Computed values

| Crystal | Symmetry | System | measured | Functional | Remark | Result |
|---|---|---|---|---|---|---|
| orthorhombic SnHfS4 | Imma | -2.25% biaxial strain in (010), no Poisson relaxation | - | DFT (PBE) | - | strain energy E_s 7.905 meV/atom; half-trace of the in-plane stress tensor (compression negative) -2.389 GPa |
| monoclinic PtCoTi2Zr2 | C2/m | +1% (100) biaxial strain | - | DFT (PBEsol) | - | DOS within ~0.2 eV of E_F 0.939 states/eV per atom; strain energy E_s 2.038 meV/atom; half-trace of the in-plane stress tensor (compression negative) 2.113 GPa |
| NbMoS4 | - | sheet | - | MS2 | - | vacuum work function 6.2 eV |
| triclinic SbAsP2 | P1 | [010]–[100] shear strain: +6.75% | - | r²SCAN+D3(BJ) | - | calculated bandgap 0.0 eV |
| RuS2 | Pa-3 | on the lattice of RuSe2 | - | DFT (PBEsol) | - | mean NN distance 2.384 angstrom; average nearest-neighbor distance at the 4-coordinate S site 2.441 angstrom |
| cubic Ni6PtFe | Fm-3m | - | - | DFT (PBEsol) | without LO-TO splitting | top zone-centre optical mode 300 cm-1 |
| LaB2O4Cl | P-1 | - | - | DFT (PBEsol) | - | maximum first-shell bond length around lanthanum 2.700 angstrom |
| orthorhombic GaCuSeTe | I212121 | +2% (001) biaxial strain | GaCuSeTe (I-42d): band gap = 1.4 eV (film, optical transmittance and reflectance) | HSE06+D3(BJ)-ATM | - | calculated direct band gap 1.217 eV |
| tetragonal Ta2LaKO6 | P4/mmm | - | - | DFT (PBE) | - | formation energy -2.8 eV/atom |
| spinel cobaltosic oxide | - | pressurized to 4.5 GPa | Co3O4 (Fd-3m) at ambient pressure: volume = 9.43 Å³/atom (296 K, diffraction) | PET-OMat-S+D3(BJ) (machine-learned potential) | - | average volume per atom 9 A^3/atom |
| rhombohedral VCrO3 | R32 | - | - | DFT (PBE) | - | magnetization M 0.0 μB/atom |
| Pb2HfTiO6 | Pmm2 | - | - | DFT (PBE) | doubtful | CBM effective mass 1.10 mₑ |
| chalcopyrite CuGaSe2 | I-42d | -0.5% uniaxial strain along [001] | unstrained CuGaSe2 (chalcopyrite, I-42d): band gap = 1.63 eV (298 K) | HSE06 hybrid DFT | - | calculated bandgap 1.4 eV |
| trigonal Al3Ga3N5P | P3m1 | - | - | r2SCAN meta-GGA | - | DOS within ~0.4 eV of E_F 0.034 states/eV per atom |
| monoclinic SnZn2GeO6 | C2/m | +2% [001] uniaxial strain | - | r2SCAN meta-GGA | - | lattice parameter along the a axis 11.54 angstrom; b 3.094 angstrom; unit-cell parameter c 6.719 angstrom; crystal density 5.994 g cm⁻³; mean NN distance 1.916 angstrom; shortest Ge nearest-neighbour distance 1.842 angstrom |
| hexagonal SrMnO3 (strontium manganese trioxide) | P63/mmc | in the ferromagnetic phase | SrMnO3 (cubic perovskite, Pm-3m): ordered moment = 2.6 μB (for Mn) | r2SCAN meta-GGA | - | largest local magnetic moment (spin contribution) 2.827 μB |
| calcite-type AlBO3 | R-3c | - | volume = 7.91 Å³/atom (diffraction) | r2SCAN meta-GGA | - | average volume per atom 8 A^3/atom |
| monoclinic AlGaCu2O4 | P2/m | pressurized to 7.5 GPa | - | DFT (PBE) | - | calculated direct band gap 1.484 eV |
| monoclinic MgSnSiGeN4 | Cm | +2% (001) biaxial strain | - | PET-OMAD-S (machine-learned potential) | - | strain energy E_s 7.584 meV/atom; half-trace of the in-plane stress tensor (compression negative) 4.556 GPa |
| hexagonal FeMoB | P-62m | - | - | DFT (PBEsol) | - | average volume per atom 10 A^3/atom |
| hexagonal SnWS4 | P-6m2 | - | - | rev-vdW-DF2 | - | formation energy -0.5 eV/atom |
| NiFe | P-6m2 | - | NiFe (P4/mmm): volume = 11.49 Å³/atom (diffraction) | EAM (force field) | - | average volume per atom 11 A^3/atom |
| LaLi2In | Fm-3m | at 2 GPa | - | RPBE+D3 | - | average volume per atom 22 A^3/atom |
| paraguanajuatite (dibismuth triselenide) | - | pressurized to 1.5 GPa | Bi2Se3 (paraguanajuatite, R-3m) at ambient pressure: density = 7.704 g/cm³ (X-ray density from synthetic cell, X-ray cell); Bi2Se3 (tetradymite, R-3m) at ambient pressure: a = 4.14, c = 28.7 Å (298 K) | PBE+D3(BJ) | - | lattice parameter along the a axis 4.108 angstrom; unit-cell parameter c 27.88 angstrom; crystal density 8.006 g cm⁻³; mean NN distance 2.888 angstrom; shortest Se nearest-neighbour distance 2.850 angstrom; maximum first-shell bond length around selenium 3.043 angstrom |